Within HSE06+D3, CO2 (P42/mnm) (started as P41212) (remark: doubtful: two programs disagree under rVV10) is found to have a V/N of 15.2 Å³ per atom. In experiments on CO2 (Pa-3), the volume is 14.82 Å³/atom (150 K, diffraction). Within r2SCAN meta-GGA, inverse perovskite Ti$_{3}$InN (-0.8% strain applied along the [001] axis) is found to have a V/N of 14.7 Å³ per atom. CoPt2Pd (P4/mmm) (spins parallel) was studied in DFT-LDA, where its V/N equals 13.5 Å³ per atom. B2 iron monosilicide (-1% strain applied along the [001] axis) was studied in DFT (PBEsol), where its V/N equals 10.1 Å³ per atom. SrCaIr$_{3}$Rh (R$\bar{3}$m) (R$\bar{3}$m ordering, 75% unlike pairs) was studied in PET-OMat-S (machine-learned potential), where its V/N equals 18.8 Å³ per atom. Cs5AuO2S (P4/mmm) was studied in r2SCAN meta-GGA, where its V/N equals 37.0 Å³ per atom. Within r2SCAN meta-GGA, ZnTi$_{2}$O$_{4}$ (Fd$\bar{3}$m) (remark: doubtful: the cells may be in different spin or electronic states, so their differences needn't come from the stated change) is found to have a V/N of 10.8 Å³ per atom. Within PET-MAD-S 1.6+D3(BJ) (machine-learned potential), C28H16N2 (C2/c) (at 3 GPa) is found to have a V/N of 8.7 Å³ per atom. Measurements on C28H16N2 (C2/c) at ambient pressure find a volume of 10.38 Å³/atom (190 K, diffraction). C$_{4}$H$_{6}$N$_{6}$O$_{3}$ (C2/c) was studied in r²SCAN+D3(BJ), where its V/N equals 9.4 Å³ per atom. Measurements on it find a volume of 9.76 Å³/atom (100 K, diffraction). Within HSE06 hybrid DFT, hexagonal tungstic oxide (P6/mmm) ((11$\bar{2}$0) in-plane biaxial strain of -1%) is found to have a V/N of 14.6 Å³ per atom. As measured, unstrained WO3 (P6/mmm) has a volume of 14.99 Å³/atom (diffraction). Ge3SnSe2Te2 (P4/mmm) was studied in r2SCAN meta-GGA, where its V/N equals 26.0 Å³ per atom. Ga$_{2}$AlBN$_{4}$ (P$\bar{6}$m2) was studied in DFT (PBEsol), where its V/N equals 9.9 Å³ per atom. Within HSE06 hybrid DFT, Mg$_{6}$SeS$_{2}$Te$_{3}$ (P31m) ((0001) in-plane biaxial strain of +0.5%) is found to have a V/N of 28.5 Å³ per atom. arsane (AsH$_{3}$) (Ama2) was studied in vdW-DF3-opt2, where its V/N equals 15.3 Å³ per atom. Within DFT (PBEsol), CuZn2P2O8 (P-1) (-1.2% biaxial strain in the (100) plane) is found to have a V/N of 11.0 Å³ per atom. Within HSE06 hybrid DFT, Hf4MoGe3 (I4/mcm) is found to have a V/N of 17.9 Å³ per atom. chalcopyrite CdGeP2 (I-42d) was studied in DFT (PBEsol), where its V/N equals 22.2 Å³ per atom. Measurements on it find a volume of 22.15 Å³/atom (diffraction). Tl$_{2}$CdPbS$_{4}$ (I$\bar{4}$2m) was studied in MACE-MPA-0 (machine-learned potential), where its V/N equals 28.2 Å³ per atom. Within r²SCAN+D3(BJ), SbS2 (C2/m) is found to have a V/N of 23.8 Å³ per atom. Within r²SCAN+D3(BJ), Ca$_{2}$Ir$_{4}$InGe$_{3}$ (P$\bar{4}$m2) is found to have a V/N of 18.4 Å³ per atom. Ag$_{2}$Au$_{6}$BiSb (C2) was studied in r2SCAN meta-GGA, where its V/N equals 19.5 Å³ per atom. Within DFT (PBEsol), AuVTe$_{2}$ (R$\bar{3}$m) (at 15 GPa) is found to have a V/N of 19.5 Å³ per atom. Zr$_{3}$Fe$_{2}$Cu (Cmmm) ((001) in-plane biaxial strain of -1%) was studied in r2SCAN meta-GGA, where its V/N equals 16.0 Å³ per atom. Within HSE06 hybrid DFT, Ni2PdCuSn4 (P-3m1) is found to have a V/N of 18.1 Å³ per atom. Within DFT (PBEsol), K$_{3}$SiF$_{7}$ (P4/mbm) is found to have a V/N of 14.7 Å³ per atom. Within r²SCAN+SOC, SrCuSn (P6$_{3}$/mmc) is found to have a V/N of 27.2 Å³ per atom. Within r²SCAN+SOC, ZrTaHf$_{6}$ (Amm2) is found to have a V/N of 21.8 Å³ per atom. Within r2SCAN meta-GGA, NbAu$_{2}$ (P6/mmm) is found to have a V/N of 17.2 Å³ per atom. When it is measured, the volume is 16.89 Å³/atom (diffraction). Co3Pd2 (R-3m) (no spin) was studied in DFT (PBEsol), where its V/N equals 12.0 Å³ per atom. Within HSE06 hybrid DFT, Na$_{2}$Ta$_{2}$Se$_{3}$S (P3m1) ((0001) in-plane biaxial strain of -1%) is found to have a V/N of 19.1 Å³ per atom. Tl2PbBr4 (C2/m) (-2.4% uniaxial strain along [100]) was studied in r2SCAN meta-GGA, where its V/N equals 36.0 Å³ per atom. MgHF (Pmn21) was studied in vdW-DF-C09, where its V/N equals 10.7 Å³ per atom.